DFT-r2SCAN run on hafnium tungsten oxide (HfWO₅) (space group I4mm, no. 107) finished: electron effective mass = 0.48 mₑ
DFT-PBEsol run on Li8PbO6 (space group R-3), -1.6% uniaxial strain along [0001] finished: electron effective mass = 0.69 mₑ
MACE-MPA-0 (machine-learned potential) run on FeCo₇ intermetallic (space group Cmm2, no. 35), -1% axial strain in the [010] direction finished: volume = 11.0 Å³ per atom
MS2 run on Y2Sc2GaN5 (space group R3m), -1% biaxial strain in the (0001) plane finished: electron effective mass = 0.29 mₑ
DFT-PBEsol run on In₃AlP₂As₂ (space group Cm, no. 8), +1.5% isotropic strain within the (100) plane finished: lattice constant a = 13.63 angstrom, lattice constant b = 4.209 angstrom, lattice parameter c = 7.305 angstrom, crystal density = 4.698 g/cc, mean nearest-neighbour distance = 2.502 angstrom, smallest first-neighbour distance of indium = 2.554 angstrom
GW (G₀W₀@PBE) run on Hf2ZrTiO8 (space group I-42m) finished: computed band gap = 5.32 eV
PBE+U run on CsCoP₃O₉ (space group P1, no. 1) finished: magnetization M = 0.00 μB/atom
DFT-HSE06 run on Co2OS (space group P-4m2), no spin finished: computed band gap = 0.00 eV
DFT (LDA) run on Ti₂GaAl intermetallic (space group P4/mmm, no. 123) finished: volume = 14.9 Å³ per atom
DFT-PBEsol run on ZrHfSiO₆ (space group P2, no. 3) finished: volume = 20.7 Å³ per atom
LAK run on AgCuIn (space group R3m) finished: Fermi velocity averaged over the Fermi surface = 11.20 10⁵ m/s
HSE06@PBE run on indium gallium aluminum nitride (In₂Ga₃AlN₆) (space group Cm, no. 8), +1.5% isotropic strain within the (001) plane finished: computed direct band gap = 2.099 eV
DFT-PBEsol run on SiO₂ (space group P6₂22, no. 180) finished: computed band gap = 5.48 eV [measured: SiO2 (phase not stated): band gap = 9.2 eV]
rev-vdW-DF2 run on TaWSe₃Te (space group P3m1, no. 156) finished: volume = 22.5 Å³ per atom
SevenNet-l3i5 (machine-learned potential) run on magnesium scandium hafnium oxide (MgSc₆HfO₁₂) (space group C2, no. 5), -1% isotropic strain within the (001) plane finished: volume = 14.2 Å³ per atom
DFT-PBE run on RuNiSnSi (space group Pmn21), +0.8% biaxial strain in the (100) plane finished: volume = 16.0 Å³ per atom
DFT-r2SCAN run on In₅P₂As₃ (space group Imm2, no. 44), -0.75% isotropic strain within the (010) plane finished: maximum distance from In to its first-shell neighbors = 2.639 angstrom, strain component in the direction normal to (010) = 0.524 %
optB88-vdW run on TiPBr, freestanding sheet, +1.5% in-plane uniaxial strain perpendicular to the shortest lattice vector (remark: doubtful) finished: DOS within ~0.2 eV of EF = 0.163 states/eV per atom
MACE-MPA-0 (machine-learned potential) run on HfPtSe₂Te₂ (space group P2/m, no. 10) finished: volume = 27.7 Å³ per atom
WC run on beta-NiZn (space group Pm3̄m, no. 221) finished: DOS within ~0.2 eV of EF = 0.568 states/eV per atom, Fermi velocity averaged over the Fermi surface = 4.605 10⁵ m/s
DFT-PBEsol run on SnP3 (space group R-3m) finished: volume = 20.2 Å³ per atom [measured: volume = 20.65 Å³/atom (diffraction)]
GFN1-xTB (tight binding) run on CSi₉ (space group I4̄, no. 82) finished: volume = 19.3 Å³ per atom
DFT-PBEsol run on 15R-ZnS, -3.6% axial strain in the [112̄0] direction finished: hole eff. mass (directional harmonic avg.) = 0.416 mₑ, strain energy per atom = 7.981 meV/atom, axial stress under uniaxial loading (tensile positive) = -3.584 GPa [measured: unstrained ZnS (phase not stated): hole mass = 0.58 m_e]
MACE-MPA-0+D3(BJ) (machine-learned potential) run on lithium niobium oxide (LiNbO₃) (space group Pna2₁, no. 33), +1.2% isotropic strain within the (001) plane finished: volume = 11.0 Å³ per atom [measured: unstrained LiNbO3 (R3c): volume = 10.62 Å³/atom (300 K, diffraction)]